DFT results

1. (11-20) CaBaF4 surface [R-3m], 8.3 Å film: PBEsol IP 6.47 eV
2. (11-20) AlIn2NP2 surface [P3m1], 7.7 Å film: LDA IP 5.56 eV
3. Hf3Se5Te [Cm], 2D slab, 1 layer: PBEsol IP 5.15 eV
4. GaScS3 [P3m1], 2D slab, 1 layer: TPSS (remark: doubtful) IP 5.04 eV
5. alpha-GeSe, 2D slab, 2 layers: LDA IP 4.43 eV [measured: GeSe (orthorhombic (GeS-type, Pnma)): ionisation energy 5.47 eV (photoemission)]
6. (11-20) AlGa2In2As5 surface [R3m], 6.2 Å film: AM05 IP 4.94 eV
7. rhombohedral Bi2Se3 [R-3m], 2D slab, 2 layers: r²SCAN+D3(BJ) IP 5.87 eV
8. WMoO6 [Pmc21], sheet, 1 layer: RPBE (remark: doubtful) IP 8.61 eV
9. CdHgSeTe [R3m], (11-20) surface, 4.5 Å film: PBEsol IP 5.34 eV
10. HfZrSe3S, sheet: PBE IP 5.59 eV
11. (010) ZrHfO4 surface [Pc], 10.1 Å film: PBEsol IP 7.10 eV
12. (110) AlAs surface, 6.0 Å film: HSE06 IP 5.80 eV [measured: AlAs (F-43m): ionisation energy 6 eV]